{"formula": "TaSi2C2Sn", "sg": "Imm2, #44", "xc": "PBEsol", "density ρ [g cm⁻³]": 7.251, "mean nearest-neighbor separation [Å]": 2.046, "lattice constant a [Å]": 3.004, "b [Å]": 3.050, "c-axis length [Å]": 18.99, "mean distance between the tantalum site and the 2 closest atoms [Å]": 2.681}
{"formula": "Mo4S5Se3", "sg": "P3m1", "case": "+2.4% biaxial strain in the (0001) plane, other dimensions held", "xc": "PBE+D3(BJ)", "remark": "doubtful: the gap is so narrow that the bands may be inverted", "conduction-band effective mass [m0]": 0.74}
{"formula": "rock-salt ZrN", "expt.": "volume 11.99 Å³/atom (diffraction)", "xc": "PBE", "average volume per atom [Å³/atom]": 12}
{"formula": "Ba2ZrSnO6", "sg": "P4/mmm", "case": "at 3 GPa", "xc": "PBE", "softest optical mode frequency at q = 0 (negative if unstable) [cm-1]": 86.83, "one-third of the trace of the high-frequency dielectric tensor": 4.664}
{"formula": "InGaN2", "sg": "P3m1", "case": "+1.2% uniaxial strain along [0001]", "xc": "PET-OMAD-S+D3(BJ) (machine-learned potential)", "elastic strain energy [meV per atom]": 1.587, "uniaxial stress σ (positive in tension) [GPa]": 3.191}
{"formula": "NbCrN2", "sg": "Pmm2", "case": "+1.2% uniaxial strain along [001]", "xc": "r2SCAN", "density of states N(E) averaged over approximately EF ± 0.2 eV [states/eV per atom]": 0.467, "average vF [10⁵ m/s]": 2.666}
{"formula": "Tl6Sb5Bi", "sg": "P-4m2, #115", "xc": "PET-OMAD-S (machine-learned potential)", "average volume per atom [Å³/atom]": 37}
{"formula": "Pb5SeTe4", "sg": "R-3m, #166", "case": "uniaxial strain ∥ [11-20]: -3%", "xc": "LAK", "conduction-band effective mass [m0]": 0.16}
{"formula": "KCuH2O2", "sg": "Amm2, #38", "xc": "PBE", "average volume per atom [Å³/atom]": 13}
{"formula": "W2GeSiO8", "sg": "Cmm2, #35", "xc": "optB86b-vdW", "average volume per atom [Å³/atom]": 10}
{"formula": "YNbO4", "sg": "P21", "case": "-1.6% biaxial strain in the (100) plane", "xc": "PBEsol", "distance from Nb to its farthest first-shell neighbor [Å]": 2.146, "perpendicular strain ε⊥ along the (100) normal [%]": 1.234}
{"formula": "MoS2", "case": "atomically thin sheet", "xc": "PET-OMAD-S (machine-learned potential)", "average two-dimensional elastic modulus E2D [N/m]": 115.2}
{"formula": "AlB7Sb8", "sg": "P-6m2, #187", "xc": "rev-vdW-DF2", "calculated band-gap energy [eV]": 0.0}
{"formula": "Cd2STe", "sg": "P-4m2, #115", "xc": "LDA+U", "remark": "without LO-TO splitting", "highest-frequency Γ mode without LO–TO splitting [cm-1]": 249}
{"formula": "Rb4GeS4", "sg": "P-43m", "case": "-4.5% biaxial strain in the (001) plane", "xc": "SevenNet-0 (machine-learned potential)", "average volume per atom [Å³/atom]": 33}
{"formula": "Ru4Pb3Si", "sg": "R3, #146", "case": "same cell size and shape as Ru4Ge3Si", "xc": "r2SCAN", "density of states N(E) averaged over approximately EF ± 0.2 eV [states/eV per atom]": 0.555}
{"formula": "TeI2", "sg": "P42/mnm, #136", "xc": "r2SCAN+D3(BJ)", "average volume per atom [Å³/atom]": 49}
{"formula": "NbTaC2", "sg": "P4/mmm", "xc": "MACE-MPA-0 (machine-learned potential)", "remark": "without LO-TO splitting", "highest-frequency Γ mode without LO–TO splitting [cm-1]": 538}
{"formula": "Ni2NF", "sg": "P-4m2, #115", "xc": "PBEsol", "calculated band-gap energy [eV]": 0.0}
{"formula": "LaLuY2O6", "sg": "Pm, #6", "case": "uniaxial strain ∥ [010]: -3%", "xc": "HSE06", "calculated smallest direct gap [eV]": 5.329}
{"formula": "WMoO6", "sg": "Pm, #6", "xc": "PBE0@PBE", "calculated band-gap energy [eV]": 3.7}
{"formula": "Ta3AlC2 MAX phase", "xc": "revTPSS", "density of states N(E) averaged over approximately EF ± 0.4 eV [states/eV per atom]": 0.187}
{"formula": "Cs2Fe2Cl3I3", "sg": "Cm", "xc": "PBE", "average distance from the Fe site to the atoms in its nearest-neighbour shell [Å]": 2.512}
{"formula": "FeCoNi2", "sg": "Pmma, #51", "case": "(001) biaxial strain, ε = +0.8%", "xc": "PBEsol", "magnetic moment per atom [Bohr magnetons per atom]": 1.4}
{"formula": "TiSiO4", "sg": "I41md, #109", "xc": "PBEsol", "density ρ [g cm⁻³]": 4.267, "mean nearest-neighbor separation [Å]": 1.790, "lattice constant a [Å]": 6.178, "c-axis length [Å]": 5.708, "mean distance between the titanium site and the 6 closest atoms [Å]": 1.938}
{"formula": "Ge2SiN4", "sg": "Cc, #9", "case": "(100) biaxial strain, ε = +1.5%", "xc": "LDA", "remark": "doubtful", "hole effective mass mh* harmonically averaged over directions [m0]": 1.404}
{"formula": "Cs2RbGe3I9", "sg": "P-3m1", "xc": "PET-OMAD-S (machine-learned potential)", "average volume per atom [Å³/atom]": 40}
{"formula": "WS3", "sg": "Pm-3m, #221", "case": "+2.4% equibiaxial strain in (111), other strain components zero", "xc": "PET-OMAD-S (machine-learned potential)", "elastic strain energy [meV per atom]": 18.04, "average in-plane stress (tensile positive) [GPa]": 4.594}
{"formula": "Na14Mn2O9", "sg": "P-3, #147", "xc": "r2SCAN", "highest spin magnetic moment among all atomic sites [Bohr magnetons]": 4.380}
{"formula": "Mn9FeGa16", "sg": "R3m", "xc": "PBE", "magnetic moment per atom [Bohr magnetons per atom]": 0.1}
{"formula": "HfZr3O8", "sg": "I-42m, #121", "xc": "PBEsol", "low-frequency dielectric constant": 52}
{"formula": "ZnAl2PbO6", "sg": "P-6m2, #187", "xc": "SevenNet-l3i5 (machine-learned potential)", "softest optical mode frequency at q = 0 (negative if unstable) [cm-1]": -233.9}